Crystal & Symmetry & System & Theory & Remark & Atomic volume [Å³/atom] & experiment \\
\hline
AuPd & #166 & -1.5% equibiaxial strain in (10$\bar{1}$0) & EAM (force field) & - & 16 & - \\
Fe$_{4}$SrKAs$_{4}$ & #12 & uniaxially strained by +1% along [001] & SevenNet-0 (machine-learned potential) & - & 19 & - \\
SnZn$_{2}$GeO$_{6}$ & #146 & uniaxially strained by -1% along [0001] & LDA & - & 10 & - \\
GeSi$_{7}$ & #25 & pressure: 2 GPa & rSCAN & - & 20 & - \\
HgGeO3 & R32, No. 155 & at 6 GPa & PET-OMat-S (machine-learned potential) & - & 12 & - \\
Sn$_{2}$Mg$_{2}$As$_{3}$ & #160 & - & PBE & - & 24 & - \\
NbLiS$_{3}$ & #161 & - & PBE & - & 20 & - \\
α-PbO2-type GeO$_{2}$ & - & - & CHGNet 0.3.0+D3(BJ) (machine-learned potential) & - & 9 & GeO2 (P42/mnm): volume 9.21 Å³/atom (diffraction) \\
rhombohedral BiFeO3 & R3c & - & MACE-MPA-0 (machine-learned potential) & - & 13 & volume 12.36 Å³/atom (296 K, diffraction) \\
WPN$_{3}$ & #38 & - & PET-OMAD-S (machine-learned potential) & - & 13 & - \\
ReW2O9 & P-3m1 & -2% uniaxial strain along [11-20] & LDA & - & 13 & - \\
GeSiCSn & #156 & - & vdW-DF2 & - & 22 & - \\
zinc-blende MgTe & - & - & PBEsol & - & 33 & MgTe (P63mc): volume 33.00 Å³/atom (diffraction) \\
TaNbO$_{4}$ & #14 & pressure: 4 GPa & PBE & - & 11 & - \\
MoWGeSi$_{3}$ & #99 & - & LDA & - & 13 & - \\
GaIn$_{2}$BAs$_{4}$ & #6 & - & SevenNet-0 (machine-learned potential) & - & 23 & - \\
Ge2SiN4 & Imma & -3% biaxial strain in the (001) plane & SevenNet-0+D3(BJ) (machine-learned potential) & - & 9 & - \\
Al$_{2}$NP & #156 & -2% equibiaxial strain in (0001) & r2SCAN & - & 14 & - \\
orthorhombic PtSi & #62 & pressure: 6 GPa & PBEsol & - & 14 & PtSi (Pnma) at ambient pressure: volume 14.95 Å³/atom (diffraction) \\
Mo$_{2}$Ti$_{2}$SeTe$_{7}$ & #156 & - & LDA & - & 24 & - \\
ZnCr2O4 & I41/amd & - & PET-OMat-S (machine-learned potential) & doubtful & 11 & ZnCr2O4 (Fd-3m): volume 10.32 Å³/atom (298 K, diffraction) \\
LaSb$_{2}$ & #64 & -2.4% equibiaxial strain in (001) & PET-OMat-S (machine-learned potential) & - & 30 & - \\
SiO$_{2}$ & #180 & -1% equibiaxial strain in (11$\bar{2}$0) & PBE & - & 14 & unstrained SiO2 (P6222): volume 13.23 Å³/atom (diffraction) \\
MoNbCN & #156 & uniaxially strained by +1% along [0001] & PET-MAD-S 1.6 (machine-learned potential) & - & 11 & - \\
HfTaVN3 & P3m1 & - & PBE & - & 10 & - \\
stannite Cu2CdSnSe4 & I-42m & - & SevenNet-l3i5 (machine-learned potential) & - & 25 & volume 24.26 Å³/atom (diffraction) \\
W$_{2}$TaN$_{3}$ & #187 & - & PBEsol & - & 10 & - \\
SiSn & Pmm2 & - & GFN1-xTB (tight binding) & - & 27 & - \\
RuGe & Pnma & - & r2SCAN & - & 15 & - \\
MnGaSr$_{2}$O$_{5}$F & #47 & - & PET-OMat-S (machine-learned potential) & not the ground state & 12 & - \\
D03 Fe3Ga & Fm-3m & - & r2SCAN & - & 12 & Fe3Ga (Pm-3m): volume 12.45 Å³/atom (diffraction) \\
ZrSSe & P-3m1 & - & rev-vdW-DF2 & - & 24 & - \\